- GeBr₄ (tetrabromogermane) (C2/c, monoclinic), at 8 GPa: PBEsol+D3 volume per atom 23 Å³/atom; vs lab value: GeBr4 (P21/c) at ambient pressure: volume 34.68 Å³/atom (93 K, diffraction)
- V₂MoO₆ (P-31m, trigonal): PBEsol+DMFT long-time d-shell moment in the paramagnet (maximum over sites) 1.407 Bohr magnetons, maximum instantaneous local moment of a d shell 1.975 Bohr magnetons, quasiparticle mass enhancement 3.305
- Co2B3 (P63/mmc), on the lattice of Ru2B3: PBEsol calculated band-gap energy 0.0 eV
- RhCu7 (P-6m2), at 7.5 GPa: PBEsol volume per atom 12 Å³/atom
- ordered HgSe₀.₅Te₀.₅ (R3m, rhombohedral): PBEsol a-axis lattice constant 4.481 Å, lattice constant c 43.84 Å, density 7.941 g/cm3, average distance from each atom to its closest neighbor 2.715 Å
- SrPd₂Pb₂ (P4/nmm, tetragonal): optB86b-vdW calculated band-gap energy 0.0 eV
- K2HgTiSe4 (I-42m): HLE16 mean clamped-ion dielectric constant 5.057, static refractive index n(0) averaged over directions 2.249
- OsP₄ (osmium tetraphosphide) (C222₁, orthorhombic): PBEsol E_f -0.4 eV per atom
- YVIr₂Sb₂ (Pmn2₁, orthorhombic): r²SCAN volume per atom 21 Å³/atom
- ZrIr₃Ge₄ (Pm, monoclinic): r²SCAN E_f -0.4 eV per atom
- CuS₂C₂O₆F₆ (P-1, triclinic), -1% uniaxial strain along [010]: r²SCAN+D3(BJ) maximum spin magnetic moment on a single atom 0.743 Bohr magnetons, energy relative to the unstrained structure 0.359 meV atom⁻¹, tension-positive uniaxial stress -0.353 GPa
- ZrTi5Ga2O2 (Amm2): TM average DOS within approximately ±0.2 eV of the Fermi level 0.634 states/eV per atom